## L10 PdZn in P4/mmm, No. 123
PBE results
elastic stiffness constant C13: 128.5 GPa
elastic stiffness constant C33: 160.6 GPa
elastic stiffness constant C44: 76.57 GPa
Poisson's ratio ν_H in the Hill approximation: 0.345
longitudinal wave velocity of the polycrystalline aggregate: 4.572 km/s
speed of sound (shear waves, polycrystal): 2.225 km/s

## kotulskite (PdTe) in P63/mmc
PBEsol results
elastic stiffness constant C13: 86.07 GPa
elastic stiffness constant C33: 174.1 GPa
elastic stiffness constant C44: 21.27 GPa
Poisson's ratio ν_H in the Hill approximation: 0.405
longitudinal wave velocity of the polycrystalline aggregate: 4.010 km/s
speed of sound (shear waves, polycrystal): 1.603 km/s

## ordered In0.25Al0.75P in R3m, No. 160
PBEsol results
elastic stiffness constant C13: 44.60 GPa
elastic stiffness constant C33: 155.9 GPa
elastic stiffness constant C44: 36.36 GPa
Poisson's ratio ν_H in the Hill approximation: 0.281
empirically predicted hardness H_V: 6.272 GPa
longitudinal wave velocity of the polycrystalline aggregate: 6.668 km/s

## HfZrCSi in P4/mmm
PBEsol results
elastic stiffness constant C13: 59.18 GPa
elastic stiffness constant C33: 356.6 GPa
elastic stiffness constant C44: 65.96 GPa
Poisson's ratio ν_H in the Hill approximation: 0.254
longitudinal wave velocity of the polycrystalline aggregate: 5.910 km/s
speed of sound (shear waves, polycrystal): 3.393 km/s

## CuAl3 in I4/mmm, No. 139
PBEsol results
elastic stiffness constant C13: 57.31 GPa
elastic stiffness constant C33: 186.3 GPa
elastic stiffness constant C44: 26.75 GPa
Poisson's ratio ν_H in the Hill approximation: 0.337
longitudinal wave velocity of the polycrystalline aggregate: 6.071 km/s
speed of sound (shear waves, polycrystal): 3.011 km/s

## CuAu-type LiBi
PBEsol results
elastic stiffness constant C13: 25.69 GPa
elastic stiffness constant C33: 43.09 GPa
elastic stiffness constant C44: 9.45 GPa
Poisson's ratio ν_H in the Hill approximation: 0.341
longitudinal wave velocity of the polycrystalline aggregate: 2.732 km/s
speed of sound (shear waves, polycrystal): 1.342 km/s

## ordered Sc0.5In0.5N in R-3m, No. 166
r2SCAN results
elastic stiffness constant C13: 99.16 GPa
elastic stiffness constant C33: 377.7 GPa
elastic stiffness constant C44: 91.84 GPa
Poisson's ratio ν_H in the Hill approximation: 0.256
longitudinal wave velocity of the polycrystalline aggregate: 7.399 km/s
speed of sound (shear waves, polycrystal): 4.235 km/s

## elemental sodium in P6_3/mmc, No. 194
PBE results
elastic stiffness constant C13: 4.40 GPa
elastic stiffness constant C33: 18.08 GPa
elastic stiffness constant C44: 3.23 GPa
polarization-averaged intraband plasma energy: 6.159 eV
ab-plane unscreened plasma frequency: 6.136 eV
Drude plasma frequency for light polarized along c: 6.205 eV
measured: Na (Im-3m): plasma energy = 5.7 eV (Drude fit to optical data), plasma energy = 5.91 eV (from optical plasma edge, core polarisation neglected); Na (bcc, Im-3m): plasma energy = 5.71 eV (optical)